Calculated properties

Si3GeTe4I4 in P1, no. 1, -1.5% (010) biaxial strain by PET-OMat-S+D3(BJ) (machine-learned potential) → volume 34.0 Å³/atom
ZrNbTiN3 in P6322, no. 182 by DFT-r2SCAN → volume 11.1 Å³/atom
ordered In0.25Al0.75P in P3m1, no. 156 by DFT-PBEsol → volume 21.6 Å³/atom
BaIn2Ga2 in I4/mmm, no. 139, at 2 gigapascals by AM05 → volume 24.4 Å³/atom
MgCu2HfTe4 in I-42m, -3% biaxial strain in the (001) plane by DFT-PBEsol → volume 28.4 Å³/atom
stannite Ag2CdSnS4 by vdW-DF-cx → volume 24.3 Å³/atom
YMnRuGe2 in F222, no. 22 by HSE12 → volume 17.7 Å³/atom
CsRbBr2F2 in I4mm, no. 107, at 4 gigapascals by optPBE-vdW → volume 25.8 Å³/atom
Co2AuSi2 in P4/mbm, no. 127 by DFT-r2SCAN → volume 12.1 Å³/atom
YNi in Cmcm by r²SCAN+rVV10 → volume 19.9 Å³/atom; vs observed: YNi (Pnma): volume = 20.34 Å³/atom (diffraction)
Zn6S3Se2Te in P3m1, +0.75% biaxial strain in the (0001) plane by DFT-PBEsol → volume 21.9 Å³/atom
YRu2Zn2C in P4/mmm, no. 123 by r²SCAN+SOC → volume 15.0 Å³/atom
Y3C in R-3c, no. 167 by r²SCAN+SOC → volume 25.1 Å³/atom
MnFeAl3 in Cmcm, no. 63 by DFT-r2SCAN (remark: doubtful) → volume 13.4 Å³/atom
ordered Mg0.5Hg0.5S in I-42d, no. 122 by DFT-HSE06 → volume 24.2 Å³/atom
Sc2C in Fd-3m by r²SCAN+SOC → volume 17.7 Å³/atom
CdZn4S3Te2 in R3m by PET-OMAD-S (machine-learned potential) → volume 23.7 Å³/atom
Ba2Sr2O3 in Cmm2, no. 35 by DFT (LDA) → volume 27.2 Å³/atom
Hf2Ge in I4/mcm, +1.5% uniaxial strain along [100] by DFT-HSE06 → volume 19.5 Å³/atom
CaPd2AsP3 in Imm2, no. 44 by DFT-HSE06 → volume 19.7 Å³/atom
SSe2 in P41212, no. 92 by OFR2 → volume 25.7 Å³/atom
Si3C in Imm2, no. 44, -3% (001) biaxial strain by DFT-r2SCAN → volume 14.3 Å³/atom
BaSrCrTaO6 in F-43m by DFT-HSE06 (remark: not the ground state) → volume 12.6 Å³/atom
Cs4Cu4Te3Se in Cm, -4.5% uniaxial strain along [100] by PBEsol+D3 → volume 37.1 Å³/atom